DFT results

Calculations on Rb2ZrClI3Br2 (space group Cm) with PBEsol yield a lowest optical phonon at the zone centre (negative if imaginary) of 17.92 cm⁻¹, a mean electronic relative permittivity of 3.961 and a long-wavelength refractive index (mean over directions) of 1.990.
Calculations on AlO3Si (space group P-31m, no. 162) with HSE06 yield a density of 3.190 g/cm³, a mean distance to the nearest neighbour of 1.706 Å, a lattice constant a of 4.708 Å, a lattice constant c of 5.590 Å and a mean distance from the Al site to its 6 nearest neighbours of 1.892 Å.
With LDA, we obtain for P2PbTe4 (space group R-3m, no. 166) a lowest optical phonon at the zone centre (negative if imaginary) of 47.07 cm⁻¹.
Calculations on iron monogermanide (FeGe) (space group Pm-3m, no. 221) with optB86b-vdW yield a computed band gap of 0.00 eV. When FeGe (hexagonal kagome (CoSn type), P6/mmm) is measured, the band gap is 0 eV (metallic, no gap).
With HSE06, we obtain for barium trisulfide (BaS3) (space group P-421m, no. 113) (+1.5% biaxial strain in the (001) plane, other dimensions held) a mean distance to the nearest neighbour of 2.359 Å, a shortest distance from S to its first shell of neighbours of 2.061 Å and a longest distance from S to its first shell of neighbours of 2.061 Å.
With SG4, we obtain for Sc2AgGa (space group P4/mmm) a volume of 19.0 Å³/atom.
With r²SCAN, we obtain for IrPdSc2 (space group P4/mmm, no. 123) a density of 9.380 g/cm³, a mean distance to the nearest neighbour of 2.804 Å, a lattice constant a of 3.169 Å, a lattice constant c of 6.851 Å and a mean distance from the Ir site to its 8 nearest neighbours of 2.788 Å.
Calculations on Hf3ZrO8 (space group P-43m) with HSE06+BSE yield a refractive index at 589 nm with excitons of 2.307.
With MACE-MPA-0 (machine-learned potential), we obtain for Al2NP (space group P3m1, no. 156) a lowest optical phonon at the zone centre (negative if imaginary) of 66.33 cm⁻¹.
With PET-OMat-S (machine-learned potential), we obtain for AlInS4Zn (space group I-4, no. 82) a lowest optical phonon at the zone centre (negative if imaginary) of 86.38 cm⁻¹.
With SOGGA, we obtain for BiCsNa2 (space group Fm-3m, no. 225) a lowest optical phonon at the zone centre (negative if imaginary) of 53.42 cm⁻¹.
With r²SCAN, we obtain for HfMoO6W (space group P312, no. 149) an energy of formation of -2.48 eV/atom.